Simulation summary

Within r2SCAN meta-GGA, KRb3Ag4Se4 (I4mm) (+5.4% shear strain between [001] and [110]) (remark: without LO-TO splitting) is found to have a highest zone-center phonon frequency of 142 cm-1. trigonal CaRe2O8 (P-3m1) (in the CaMn2O8 lattice) was studied in r2SCAN+D3(BJ) (remark: doubtful; without LO-TO splitting), where its highest zone-center phonon frequency equals 1063 cm-1. Zr2TaNbGe2 (Immm) (-3% biaxial strain in the (001) plane) was studied in GGA-PBEsol (remark: without LO-TO splitting), where its highest zone-center phonon frequency equals 302 cm-1. Within MACE-MPA-0 (machine-learned potential), tetragonal CaCuRuGe2 (I-4m2) (remark: without LO-TO splitting) is found to have a highest zone-center phonon frequency of 214 cm-1. Within rigid-ion Morse (force field), rhombohedral Mg4ZnO5 (R-3m) (remark: without LO-TO splitting) is found to have a highest zone-center phonon frequency of 719 cm-1. Within SevenNet-0 (machine-learned potential), TiTaNbIr (F-43m) (remark: without LO-TO splitting) is found to have a highest zone-center phonon frequency of 168 cm-1. trigonal Zr2TiSe3Te3 (P3m1) was studied in r2SCAN+rVV10 (remark: without LO-TO splitting), where its highest zone-center phonon frequency equals 265 cm-1. Within r2SCAN meta-GGA, β-MgAgSb (+2.25% isotropic strain within the (100) plane) (remark: without LO-TO splitting) is found to have a highest zone-center phonon frequency of 188 cm-1. YGa3N4 (Pmm2) was studied in r2SCAN meta-GGA (remark: without LO-TO splitting), where its highest zone-center phonon frequency equals 695 cm-1. monoclinic Ag2VPO6 (C2/m) was studied in r2SCAN meta-GGA (remark: without LO-TO splitting), where its highest zone-center phonon frequency equals 1064 cm-1. rhombohedral Y2TeH4 (R-3m) was studied in GGA-PBEsol (remark: without LO-TO splitting), where its highest zone-center phonon frequency equals 1150 cm-1. Bi2WO6 (Aea2) (-2.25% uniaxial strain along [010]) was studied in GGA-PBEsol (remark: without LO-TO splitting), where its highest zone-center phonon frequency equals 968 cm-1. Experimentally, unstrained Bi2WO6 (orthorhombic Aurivillius, Pca21) has a highest zone-centre phonon of 816 cm⁻¹ (powder, 300 K, Raman). Within GGA-PBEsol, HgScAu2Si2 (P-6m2) (remark: without LO-TO splitting) is found to have a highest zone-center phonon frequency of 336 cm-1. orthorhombic TiNbZn (Imm2) was studied in GGA-PBEsol (remark: without LO-TO splitting), where its highest zone-center phonon frequency equals 248 cm-1. trigonal HfPtSSe3 (P3m1) (+1.5% isotropic strain within the (0001) plane) was studied in rVV10 (remark: without LO-TO splitting), where its highest zone-center phonon frequency equals 274 cm-1. Within PET-MAD-S 1.6 (machine-learned potential), TiCoSi (P-62m) (+2.4% uniaxial strain along [11-20], other dimensions held) (remark: without LO-TO splitting) is found to have a highest zone-center phonon frequency of 427 cm-1.